Benchmark for YbB12 (Fm-3m)

### Lattice constant a
| source | value | notes |
|---|---|---|
| PBEsol | 7.432 Å | calculated |
| r2SCAN | 7.463 Å | calculated |
| measured | 7.471 Å | UB12 type |

### Debye temperature
| source | value | notes |
|---|---|---|
| r2SCAN | 1063 K | calculated |
| measured | 1187 K | - |

### Bulk modulus
| source | value | notes |
|---|---|---|
| r²SCAN+rVV10 | 217 GPa | calculated |
| LDA | 227 GPa | calculated |
| r2SCAN | 215 GPa | calculated |
| measured | 201.5 GPa | single crystal, 0 K, ultrasonic pulse-echo |

### Density
| source | value | notes |
|---|---|---|
| r2SCAN | 4.84 g/cm³ | calculated |
| LDA | 5.03 g/cm³ | calculated |
| PBEsol | 4.899 g/cm³ | calculated |
| r²SCAN+rVV10 | 4.85 g/cm³ | calculated |
| measured | 4.824 g/cm³ | UB12 type |
| measured | 4.825 g/cm³ | X-ray density |